zircon-type ScAsO4 (I41/amd) was studied in Boltzmann equation in r2SCAN, where its fraction of the phonon thermal conductivity carried by interband tunneling at 300 K (r2SCAN BTE) equals 4.80 %, its max-to-min anisotropy ratio of the phonon thermal conductivity at 300 K from r²SCAN BTE calculations equals 1.25, its lattice contribution to the thermal conductivity along the least conducting axis at 300 K, calculated by solving the BTE with the r²SCAN functional equals 9.51 W m⁻¹ K⁻¹, its r2SCAN average phonon linewidth-to-frequency ratio at 300 K equals 1.6 % and its mean phonon thermal conductivity at 300 K calculated with the r2SCAN functional equals 10.31 W m⁻¹ K⁻¹.
Within HSE06+D3, La2 S2 Se1 (P-3m1) (temperature: 300) is found to have a c-axis κ<sub>l</sub> at T = 300 K obtained by solving the BTE at the HSE06 level of 5.01 W m⁻¹ K⁻¹.
Ca1 Ni1 O6 Si2 (C2/c) was studied in Boltzmann equation in the hybrid HSE06, where its coherence fraction κ<sub>C</sub>/κ<sub>L</sub> at 300 K (HSE06, BTE) equals 7.00 % and its average phonon broadening relative to mode frequency at 300 K from the BTE with the HSE06 hybrid functional equals 1.50 %.
Al3 Ir1 (P6<sub>3</sub>/mmc) was studied in r²SCAN, where its E<sub>f</sub> equals -0.7 eV per atom.
Co4 Fe3 (I4/mmm) was studied in r²SCAN, where its magnetic moment per atom equals 2.3 Bohr magnetons per atom.
Within r2SCAN's bands fitted to HSE06's (with spin-orbit coupling), CdZnTe2 (I-42d) is found to have an E<sub>g</sub> used (HSE06+SOC) of 1.61 eV.
Within G0W0 from r2SCAN, As3 Mg2 P1 Sn2 (C2) is found to have a G0W0 onset of fast impact ionisation for electrons of 5.14 eV, a computed G0W0 band gap used for the impact ionization rates of 1.62 eV, a fast impact ionisation onset E<sub>onset</sub> for holes (G₀W₀) of 3.6 eV and a G0W0 electron lifetime at 15 eV above the CBM of 0.46 fs.
chalcopyrite BeSiAs2 (I-42d) was studied in r²SCAN, where its largest principal value of the r2SCAN BTE lattice thermal conductivity tensor at 300 K equals 124.73 W m⁻¹ K⁻¹.
Within r2SCAN+rVV10, the (10-12) surface of Tm10In3Sb3 (P-62m) is found to have a surface formation energy of 1.3 J m-2.
Within r²SCAN, Co8 H1 (P-3m1) is found to have an average volume per atom of 10 Å³/atom.
Within r²SCAN, Zn2Al4Si5O18 (Cccm) is found to have an average volume per atom of 14 Å³/atom.
A (0 1 0)-oriented surface of Li1 Nb2 O5 (Cc) was studied in r²SCAN, where its surface formation energy equals 1.0 J m-2.
Within r²SCAN, SmMn4Al8 (I4/mmm) is found to have an incompressibility of 94 GPa.
Au4 In1 Sb3 (P-6m2) was studied in r2SCAN+rVV10, where its shear modulus of elasticity equals 21 GPa and its modulus of elasticity in tension equals 59 GPa.
Within r2SCAN+rVV10, Ba2 Mg1 O7 Si2 (C2/c) is found to have an incompressibility of 85 GPa. When it is measured, the bulk modulus is 85 GPa (high-pressure synchrotron X-ray diffraction).
Within first-order quasi-harmonic phonons in HSE06 (with r2SCAN's k-mesh correction), α-PbO2-type CaCl<sub>2</sub> is found to have a HSE06 equilibrium volume at 300 K with phonon contributions of 28.64 Å³/atom and an absolute ratio of negative- to positive-Grüneisen mode contributions to thermal expansion at 300 K (HSE06) of 10 %. In the lab, CaCl2 (Pnnm) shows a volume of 28.09 Å³/atom (diffraction).
The (001) surface of Ga2Ge4O10(O2) (P-1) was studied in r2SCAN+rVV10, where its surface formation energy equals 0.2 J m-2.
As1 Ge2 Hg2 P3 (Cmm2) was studied in HSE06+D3, where its mass density equals 6.67 g/cm3 and its E<sub>compound</sub> − E<sub>competing</sub> phases equals 88 meV per atom.
Within r2SCAN+rVV10, a (0 1 0)-oriented surface of In1 Sc1 Te3 (Cmc2<sub>1</sub>) is found to have an ionization energy of 5.6 eV.
The (100) surface of ScTi (Pbcm) was studied in r²SCAN, where its surface formation energy equals 0.9 J m-2.
Within r2SCAN+rVV10, the (011) surface of PrRhIn4 (Pmma) is found to have a surface formation energy of 1.2 J m-2.
Within r2SCAN+DMFT at 600 K with a fixed double counting, Al1 Fe2 Ni1 (F-43m) (double counting: fixed, bands: r2scan, kelvin: 600, wavelength: 5000) is found to have a computed paramagnetic-state gap in the dynamical mean-field theory calculation of optical properties of 0.0 eV, a DMFT-calculated reflectivity R at λ = 5000 nm of 80 %, an absorption coefficient at a wavelength of 5000 nm from dynamical mean-field theory of 22.5 per μm, a DMFT optical spectral weight below 0.5 eV relative to band theory of 74 %, an α<sub>sol</sub> (flat surface, DMFT) of 38.4 % and a DMFT-calculated visible light transmission (VLT) through a 10 nm metal layer of 23 %.
SrCuGe3 (I4mm) was studied in r²SCAN, where its magnetic moment per atom equals 0.0 Bohr magnetons per atom.
Within r2SCAN+DMFT at 600 K with a fixed double counting, paramagnetic, from the conductivity under 0.5 eV, Bi2 Mn1 Y6 (P-62m) is found to have a plasma energy ħω_p from σ<sub>1</sub>(ω) below 0.5 eV in dynamical mean-field theory of 2.79 eV.